First-principles data

Task: estimate the GGA-PBE result for CdPbTe₂ (space group No. 156).
Answer: me* 0.33 m_e

Q: What does r2SCAN meta-GGA give for TiHfSiGe (space group No. 6) (-2% biaxial strain in the (001) plane)?
A: The mean density of states in a window of roughly ±0.2 eV centred on EF is 0.337 states/eV per atom, the strain energy is 10.94 meV atom⁻¹ and the mean in-plane stress (negative in compression) is -5.385 GPa.

When Nb (Im-3m) is measured, the volume is 18.07 Å³/atom (diffraction).
Task: estimate the r2SCAN meta-GGA result for body-centered cubic Nb.
Answer: V/N 18.3 A^3/atom

Q: What does GGA-PBE give for CdSiO₃ (space group No. 12) (-4.5% biaxial strain in the (100) plane, other dimensions held) (remark: doubtful)?
A: The harmonic average of the effective mass of holes over crystal directions is 1.824 m_e and the strain energy is 61.59 meV atom⁻¹.

Q: What does rev-vdW-DF2 give for NiPtSi₂ (space group No. 99) (+1% uniaxial strain along [100])?
A: The mean density of states in a window of roughly ±0.2 eV centred on EF is 0.269 states/eV per atom, the ⟨vF⟩ is 5.606 10⁵ m/s, the strain energy is 0.348 meV atom⁻¹ and the uniaxial stress (tension positive) is 0.884 GPa.

Q: What does rev-vdW-DF2 give for ordered W₀.₅Mo₀.₅Te₂ (space group No. 187) (remark: without LO-TO splitting)?
A: The highest Γ-point phonon frequency is 283 cm⁻¹.

Task: estimate the PBE+D4 result for Al₂GaInP₄ (space group No. 6) (remark: doubtful: the cell isn't fully relaxed).
Answer: V/N 21.5 A^3/atom

Task: estimate the GGA-PBEsol result for Ir₄GdMg (space group No. 216).
Answer: mean density of states in a window of roughly ±0.2 eV centred on EF 0.934 states/eV per atom, spin polarization P close to the Fermi level 7.06 % and highest spin moment of any atom 6.790 Bohr magnetons

Q: What does GGA-PBE give for AlGaInP₃ (space group No. 156) (-1% biaxial strain in the (10-10) plane)?
A: The calculated electronic band gap is 1.16 eV.

Task: estimate the PET-OMat-S (machine-learned potential) result for AlGaB₃N₅ (space group No. 160) (+1.5% biaxial strain in the (11-20) plane).
Answer: strain energy 6.103 meV atom⁻¹ and mean in-plane stress (negative in compression) 8.127 GPa

Task: estimate the MACE-MPA-0 (machine-learned potential) result for SnTi₂BaO₆ (space group No. 123).
Answer: E_form -2.78 eV/atom

Q: What does DFT-LDA give for CsCl-type InSe (space group No. 221) (remark: doubtful: it includes the strain energy of another functional's geometry)?
A: The ΔE relative to I4/mcm is 191.4 meV atom⁻¹.

Q: What does DFT-LDA give for a 2D sheet of GeBiSbTe₄ (+3% uniaxial strain along a shortest lattice vector) (remark: doubtful)?
A: The electron affinity is 4.43 eV.

In the lab, unstrained Ag2Se (P212121) shows a volume of 19.86 Å³/atom (290 K, diffraction).
Q: What does r2SCAN meta-GGA give for Ag₂Se (space group No. 225) (-2.4% biaxial strain in the (001) plane)?
A: The V/N is 21.7 A^3/atom.

Q: What does GGA-PBEsol give for ZrWMo2N4 (space group P2/m) (-2% biaxial strain in the (010) plane)?
A: The maximum distance from N to its first-shell neighbors is 2.229 Å and the lattice strain Δd/d0 of the (010) planes is 1.829 %.

Task: estimate the GFN1-xTB (tight binding) result for Ga₂InP₃ (space group No. 119).
Answer: V/N 23.4 A^3/atom

Q: What does GGA-PBEsol give for Ta₅Ti₃C₄ (space group No. 156) (remark: doubtful: the average over energy may be far from the value at the Fermi level itself, and can even change the other way)?
A: The mean density of states in a window of roughly ±0.4 eV centred on EF is 0.621 states/eV per atom.

Task: estimate the GGA-PBEsol result for SnGeS₃Se (space group No. 46) (+3% biaxial strain in the (001) plane).
Answer: V/N 23.1 A^3/atom

Q: What does optB88-vdW give for Ta₂MgPbN₄ (space group No. 119)?
A: The mean density of states in a window of roughly ±0.2 eV centred on EF is 0.427 states/eV per atom.

Task: estimate the GGA-PBE result for In₃N₂P (space group No. 8) (+1.8% shear strain between [001] and [010]).
Answer: strain energy 0.605 meV atom⁻¹ and shear component of the stress tensor 0.568 GPa

Task: estimate the SevenNet-l3i5 (machine-learned potential) result for CrNa₂O₂ (space group No. 71) (remark: without LO-TO splitting).
Answer: highest Γ-point phonon frequency 497 cm⁻¹

When unstrained MoFe2B4 (Immm) is measured, the volume is 8.47 Å³/atom (diffraction).
Q: What does PET-OMat-S (machine-learned potential) give for MoFe2B4 (space group Immm) (-1% uniaxial strain along [010])?
A: The V/N is 8.3 A^3/atom.

Task: estimate the vdW-DF-C09 result for Ni₃CoSi₈ (space group No. 12) (-1% biaxial strain in the (100) plane).
Answer: mean density of states in a window of roughly ±0.4 eV centred on EF 0.203 states/eV per atom, strain energy 2.471 meV atom⁻¹ and mean in-plane stress (negative in compression) -3.229 GPa

Task: estimate the PBE+U result for CrVSr₃O₆ (space group No. 15).
Answer: unit cell dimension a 9.182 Å, b 9.748 Å, cell length c 6.720 Å and cell angle beta (conventional cell) 95.00 °

Q: What does PET-MAD-S 1.6 (machine-learned potential) give for Cs2Ag2TiTe4 (space group P42/mcm)?
A: The V/N is 35.8 A^3/atom.

Q: What does HSE06 hybrid DFT give for VTi₂HfO₈ (space group No. 44)?
A: The magnetic moment per atom is 0.08 μB/atom.

Q: What does GGA-PBE give for SnGe (space group P63mc) (remark: doubtful: it includes the strain energy of another functional's geometry)?
A: The E − EZB is 16.22 meV atom⁻¹.

Task: estimate the GGA-PBE result for Cd₂AgRh (space group No. 225).
Answer: mass density 10.09 g/cm³, average nearest-neighbor distance 2.856 Å, unit cell dimension a 6.595 Å and mean distance d_avg of the 8 nearest atoms from the Rh site 2.856 Å

Q: What does GGA-PBE give for Sn₃Hf₃N₈ (space group No. 174) (at 10 GPa)?
A: The mass density is 7.725 g/cm³, the average nearest-neighbor distance is 2.009 Å and the mean distance d_avg of the 2 nearest atoms from the Hf site is 1.995 Å.

Q: What does GGA-PBEsol give for a 2D sheet of Nb₂PdS₃Se₃ (+1.2% biaxial strain in its plane) (remark: doubtful)?
A: The WF is 5.46 eV.

Q: What does SevenNet-l3i5 (machine-learned potential) give for Co₄NbTi (space group No. 216) (-0.75% biaxial strain in the (001) plane)?
A: The V/N is 12.4 A^3/atom.

Measurements on KCl (Fm-3m) find a shear modulus of 9.4 GPa (295 K, Voigt-Reuss-Hill average of measured elastic constants), a Young's modulus of 23 GPa (polycrystal, 298 K), a C11 of 40 GPa (NaCl type, single crystal), a C12 of 6.9 GPa (sylvite, single crystal, 298 K) and a C44 of 6.27 GPa (single crystal, 298 K, adiabatic).
Q: What does r2SCAN meta-GGA give for sylvite (KCl)?
A: The isotropic shear modulus μ (Hill approximation) is 10.50 GPa, the VRH Young's modulus is 26.65 GPa, the C11 is 46.70 GPa, the C12 is 5.49 GPa and the C44 is 6.45 GPa.